1. Bi$_2$MnTi$_4$ [I4/mcm]: DFT (PBE) formation energy -0.3 eV/atom
2. AlBSb$_2$ [Pmma]: PET-OMAD-S (machine-learned potential) (remark: doubtful: it includes the strain energy of another functional's geometry) formation energy 0.8 eV/atom
3. BaCd2CSe [P3m1]: DFT (PBEsol) formation energy 0.0 eV/atom
4. HfWCSi [R3m]: DFT (LDA) (remark: doubtful: it includes the strain energy of another functional's geometry) formation energy -0.4 eV/atom
5. manganese gallium nitride [Pm-3m], spin-polarized, FM: DFT (LDA) formation energy -0.5 eV/atom
6. NbTi$_2$VSi$_8$ [Amm2]: DFT (r2SCAN) (remark: doubtful: it includes the strain energy of another functional's geometry) formation energy -0.4 eV/atom
7. Na$_2$Mg$_3$P$_2$S [P4/mmm]: AM05 formation energy -0.5 eV/atom
8. BaCO3 [Pnma]: PBEsol+D3(BJ) (remark: doubtful: it includes the strain energy of another functional's geometry) formation energy -2.3 eV/atom [observed: formation enthalpy -1213.2 kJ/mol (298 K)]
9. zinc blende cadmium sulphide [F-43m]: r2SCAN+D3(BJ) formation energy -0.8 eV/atom [observed: formation enthalpy -148 kJ/mol (give or take 0.022, at 298 K, by oxide melt solution calorimetry)]
10. In$_4$P$_3$Sb [P3m1]: DFT (PBEsol) (remark: doubtful: it includes the strain energy of another functional's geometry) formation energy -0.1 eV/atom
11. Ga$_2$TiSc [Pmm2]: PET-OMAD-S (machine-learned potential) formation energy -0.3 eV/atom
12. ZnMgO$_2$ [C2/m]: PBE+D3(BJ) (remark: doubtful: it includes the strain energy of another functional's geometry) formation energy -2.1 eV/atom
13. NbP [I41md]: DFT (r2SCAN) (remark: doubtful: it includes the strain energy of another functional's geometry) formation energy -1.1 eV/atom
14. GeGaSbTe4, sheet: DFT (PBE) formation energy -0.1 eV/atom
15. TbLuTe$_2$ [R-3m]: PET-OMat-S (machine-learned potential) formation energy -1.2 eV/atom
16. Hf3ZrO8 [I-42m]: DFT (PBE) (remark: doubtful: it includes the strain energy of another functional's geometry) formation energy -3.4 eV/atom
17. AgNa$_7$B$_4$O$_{10}$ [P1]: MACE-MPA-0 (machine-learned potential) formation energy -2.1 eV/atom
18. Al$_3$Ga$_3$PSb$_5$ [P3m1]: DFT (LDA) formation energy -0.2 eV/atom
19. PbGeH$_8$ [Amm2]: DFT (r2SCAN) (remark: doubtful: it includes the strain energy of another functional's geometry) formation energy 0.3 eV/atom
20. ZnNaAs [P4/nmm]: PBE+D3(BJ) formation energy -0.4 eV/atom
21. Al$_3$P$_2$As [Imm2]: revPBE (remark: doubtful: it includes the strain energy of another functional's geometry) formation energy -0.6 eV/atom
22. Sn$_2$CGe [R3m]: LAK (remark: doubtful: it includes the strain energy of another functional's geometry) formation energy 0.7 eV/atom
23. LaLuO3 [P3m1]: rSCAN (remark: doubtful: it includes the strain energy of another functional's geometry) formation energy -3.7 eV/atom
24. copper gallium disulfide [R-3m]: SevenNet-l3i5 (machine-learned potential) formation energy -0.3 eV/atom
25. GeCr$_2$SiTe$_6$ [R3]: revPBE (remark: doubtful: it includes the strain energy of another functional's geometry) formation energy -0.2 eV/atom
26. GaInZn$_2$O$_5$ [P6$_3$/mmc]: DFT (r2SCAN) (remark: doubtful: it includes the strain energy of another functional's geometry) formation energy -1.9 eV/atom
27. SnInAu [Amm2]: DFT (r2SCAN) formation energy -0.2 eV/atom
28. ZrCuTlN$_2$ [P-4m2]: DFT (r2SCAN) formation energy -0.4 eV/atom
29. Al$_7$Cu$_3$Ni$_4$ [P3m1]: MACE-MPA-0 (machine-learned potential) formation energy 0.0 eV/atom
30. AlGaV$_4$B$_4$ [Cmmm]: DFT (PBEsol) formation energy -0.6 eV/atom
31. NbW2MoS8 [Pmm2]: DFT (LDA) (remark: doubtful: it includes the strain energy of another functional's geometry) formation energy -1.2 eV/atom
32. Ba$_2$OS [R-3m]: DFT (LDA) formation energy -2.4 eV/atom